DFT results

CsCl-type SrTe (Pm-3m), at 1 GPa; M06-SX; calculated minimum vertical band gap 1.029 eV; m_h* (harmonic average over directions) 0.268 m₀; median energy of optical excitations 5.545 eV; vs measured: SrTe (Fm-3m) at ambient pressure: smallest direct gap = 3.6 eV (optical spectroscopy)
YbPt (Pm-3m), -1.2% isotropic strain within the (111) plane; HSE06 (remark: doubtful); calculated minimum vertical band gap 0.561 eV